## Ta6VRu (space group I4/mmm)
PET-MAD-S 1.6 (machine-learned potential) results
volume: 16.9 Å³/atom

## CsCl-type CoSi (space group Pm-3m), -1.6% uniaxial strain along [001]
GW (G0W0 from PBEsol) results
theoretical band gap: 0.00 eV

## LuVNO (space group P4/mmm)
mTASK results
net moment: 0.00 μB/atom

## Cs3RbOI2 (space group Immm)
DFT (PBEsol) results
theoretical smallest direct gap: 0.861 eV

## BaAg2 (space group Cmmm)
HLE17 results
theoretical band gap: 0.00 eV

## HfNb3Co8Al4 (space group Pm-3m)
DFT (PBEsol) results
net moment: 0.43 μB/atom

## Sr4AuIn3 (space group Pmm2)
r2SCAN meta-GGA results
density of states within about 0.2 eV of the Fermi level: 0.651 states/eV per atom
shear modulus (Hill average): 15.82 GPa
Young's modulus (Hill average): 40.36 GPa
Poisson's ratio (Hill average): 0.275
longitudinal speed of sound in a polycrystal: 3.066 km/s
transverse speed of sound in a polycrystal: 1.707 km/s

## ordered In0.6Ga0.4N (space group I-4m2)
DFT (PBEsol) results
shear modulus (Hill average): 67.72 GPa
Young's modulus (Hill average): 177.0 GPa
elastic constant C11: 265.5 GPa
elastic constant C12: 62.99 GPa
elastic constant C13: 127.0 GPa
elastic constant C33: 208.6 GPa

## Sn7Ge4C (space group P3m1)
PET-OMat-S (machine-learned potential) results
lowest optical phonon at the zone centre (negative if imaginary): 22.26 cm⁻¹

## Ca2SnO4 (space group Pbam), (010) plane strained biaxially by +1.5%
DFT (PBEsol) results
remark: doubtful
hole mass (harmonic mean over directions): 1.905 m_e

## Cs3SO4H (space group P-43m)
r2SCAN+rVV10 results
energy of formation: -1.68 eV/atom

## fluorite AmO2, (001) plane strained biaxially by +2.25%
DFT (PBEsol) results
volume: 13.0 Å³/atom
expt.: unstrained AmO2 (Fm-3m): volume 12.95 Å³/atom (diffraction)

## alpha-BeO, applied [11-20]–[1-100] shear of +3.6%
MACE-MPA-0 (machine-learned potential) results
energy relative to the unstrained cell: 3.731 meV/atom
shear stress: 4.721 GPa

## AgBC4PN3 (space group R3m), +1.2% [11-20] uniaxial strain
DFT (PBEsol) results
remark: doubtful
hole mass (harmonic mean over directions): 2.142 m_e

## Zn2TiO4 (space group P4322)
r2SCAN meta-GGA results
mean electron mass: 1.72 m_e

## Fe6GaMg (space group P4/mmm)
r2SCAN meta-GGA results
theoretical band gap: 0.00 eV

## BaMgZn5P2 (space group P4/mmm)
optPBE-vdW results
remark: doubtful
density of states within about 0.2 eV of the Fermi level: 0.324 states/eV per atom

## K2PbCd2Te4 (space group C2/m), +2% [100] uniaxial strain
B1WC results
theoretical smallest direct gap: 1.965 eV

## CsK2Au3Sb2 (space group R-3m)
PET-OMat-S (machine-learned potential) results
shear modulus (Hill average): 7.47 GPa
Young's modulus (Hill average): 19.13 GPa
elastic constant C11: 21.16 GPa
elastic constant C12: 6.79 GPa
elastic constant C13: 12.22 GPa
elastic constant C33: 32.26 GPa

## KMgBiCl6 (space group P312), pressure: 3 GPa
PBEsol+D3(BJ) results
remark: doubtful
mean electron mass: 1.05 m_e

## D022 VAl3, applied [100]–[001] shear of +3.6%
optB88-vdW results
theoretical band gap: 0.00 eV

## anatase TiO2 (space group I41/amd), +0.75% shear strain between [001] and [110]
r2SCAN meta-GGA results
energy relative to the unstrained cell: 0.106 meV/atom
shear stress: 0.399 GPa

## Ag7Ni2Sn3 (space group P3m1)
r2SCAN meta-GGA results
density of states within about 0.4 eV of the Fermi level: 0.513 states/eV per atom
spin polarisation near the Fermi level: -25.68 %
largest spin moment on one atom: 0.486 μB

## ordered Ba0.5Sr0.5RuO3 (space group P63/mmc), pressure: 6 GPa
r2SCAN meta-GGA results
lattice constant a: 5.595 Å
lattice constant c: 9.288 Å
density: 6.900 g/cm³
mean distance to the nearest neighbour: 2.133 Å
shortest distance from O to its first shell of neighbours: 1.954 Å
longest distance from O to its first shell of neighbours: 1.988 Å